DFT results

Crystal, Symmetry, Case, Theory, Remark, Result, observed
PtNi3Si4, No. 6, +3.38% [100]/[010] shear strain, GGA-PBE, -, electronic density of states near the Fermi level (within about 0.2 eV) 0.304 states/eV per atom; E_strain 4.825 meV per atom; shear stress 3.526 GPa, -
CrCoHgZn, No. 99, 8 GPa, GGA-PBEsol, -, electronic density of states near the Fermi level (within about 0.2 eV) 0.521 states/eV per atom; Fermi-surface average of v_F 3.008 10⁵ m/s; near-E_F spin polarization -14.49 %; maximum site-projected spin moment 3.067 μ_B, -
NaInB2C2, No. 164, -, LAK, -, electronic density of states near the Fermi level (within about 0.2 eV) 0.178 states/eV per atom, -
Sr2RuTiO6, No. 123, -, TPSS, -, electronic density of states near the Fermi level (within about 0.2 eV) 0.336 states/eV per atom; near-E_F spin polarization 21.22 %, -
CdCu3S4, No. 99, -, rev-vdW-DF2, -, electronic density of states near the Fermi level (within about 0.2 eV) 0.338 states/eV per atom, -
RuNi, No. 166, -, GGA-PBE, -, electronic density of states near the Fermi level (within about 0.2 eV) 1.406 states/eV per atom, -
Nb2Cr2CN, P4mm, -2.25% biaxial strain in the (001) plane, DFT-LDA, -, electronic density of states near the Fermi level (within about 0.2 eV) 0.346 states/eV per atom; E_strain 26.66 meV per atom; mean biaxial stress (tension positive) -18.36 GPa, -
WZrSe2Te2, No. 156, -, rVV10, -, electronic density of states near the Fermi level (within about 0.2 eV) 0.343 states/eV per atom, -
Ru2CoNiAl4, No. 65, -3% (001) biaxial strain, r2SCAN meta-GGA, -, electronic density of states near the Fermi level (within about 0.2 eV) 0.456 states/eV per atom; E_strain 27.14 meV per atom; mean biaxial stress (tension positive) -11.58 GPa, -
isoferroplatinum (Pt3Fe), -, -, r2SCAN meta-GGA, not the ground state, electronic density of states near the Fermi level (within about 0.2 eV) 0.741 states/eV per atom; Fermi-surface average of v_F 4.267 10⁵ m/s; near-E_F spin polarization -23.96 %; maximum site-projected spin moment 3.512 μ_B, "ordered moment = 3.3 μB (Cu3Au type, for Fe, 0 K, saturation moment)"
Ni2GaAs, No. 26, +4.5% [010]/[001] shear strain, GGA-PBEsol, -, electronic density of states near the Fermi level (within about 0.2 eV) 0.381 states/eV per atom, -
GeInSbSe4, No. 119, -, DFT-LDA, doubtful, electronic density of states near the Fermi level (within about 0.2 eV) 0.173 states/eV per atom, -
GeSiCSn, No. 25, 12 GPa, GGA-PBEsol, -, electronic density of states near the Fermi level (within about 0.2 eV) 0.231 states/eV per atom; Fermi-surface average of v_F 8.959 10⁵ m/s, -
Cd3SeTe2, No. 5, -, GGA-PBEsol, -, electronic density of states near the Fermi level (within about 0.2 eV) 0.020 states/eV per atom, -
MgRuO3, No. 148, -, LAK, "doubtful: the average over energy may be far from the value at the Fermi level itself, and can even change the other way", electronic density of states near the Fermi level (within about 0.2 eV) 0.682 states/eV per atom, -
fcc Re, -, -, GGA-PBE, -, electronic density of states near the Fermi level (within about 0.2 eV) 0.870 states/eV per atom; Fermi-surface average of v_F 7.164 10⁵ m/s; shear modulus (VRH average) 179.3 GPa; Hill-averaged Young's modulus 463.5 GPa; elastic tensor component C11 558.1 GPa; elastic tensor component C12 278.7 GPa, "Re (P63/mmc): shear modulus = 178.8 GPa (single crystal, Hill average of measured single-crystal constants), Young's modulus = 469 GPa (297 K)"
Sn2HgN2, No. 99, -, GGA-PBEsol, -, electronic density of states near the Fermi level (within about 0.2 eV) 0.272 states/eV per atom, -
Ag2AuSn, No. 225, lattice parameters set to Ag2NiSn values, GGA-PBEsol, -, electronic density of states near the Fermi level (within about 0.2 eV) 0.234 states/eV per atom; Fermi-surface average of v_F 11.74 10⁵ m/s, -
CeIr5, No. 191, 5 GPa, GGA-PBEsol, -, electronic density of states near the Fermi level (within about 0.2 eV) 1.195 states/eV per atom, -
LaPt2Si, No. 166, +2% uniaxial deformation along [11-20], BLYP, -, electronic density of states near the Fermi level (within about 0.2 eV) 0.542 states/eV per atom; Fermi-surface average of v_F 5.699 10⁵ m/s; E_strain 2.407 meV per atom; axial stress under uniaxial loading (tensile positive) 1.665 GPa, -
fluorite-type CoSi2, -, "(111) in-plane biaxial strain of -2.25%, no out-of-plane cell relaxation", GGA-PBEsol, -, electronic density of states near the Fermi level (within about 0.2 eV) 0.319 states/eV per atom; Fermi-surface average of v_F 7.831 10⁵ m/s; E_strain 19.38 meV per atom; mean biaxial stress (tension positive) -11.50 GPa, -
GeSn5, P3m1, -1.5% uniaxial strain along [0001], LAK, -, electronic density of states near the Fermi level (within about 0.2 eV) 0.044 states/eV per atom, -
Mn3AuZn2, Cmmm, +0.8% uniaxial strain along [001], GGA-PBEsol, -, electronic density of states near the Fermi level (within about 0.2 eV) 0.864 states/eV per atom; near-E_F spin polarization -54.88 %; maximum site-projected spin moment 3.156 μ_B; E_strain 0.197 meV per atom; axial stress under uniaxial loading (tensile positive) 0.583 GPa, -
TiTa3Mo4, No. 35, +1% (010) biaxial strain, LAK, -, electronic density of states near the Fermi level (within about 0.2 eV) 0.901 states/eV per atom, -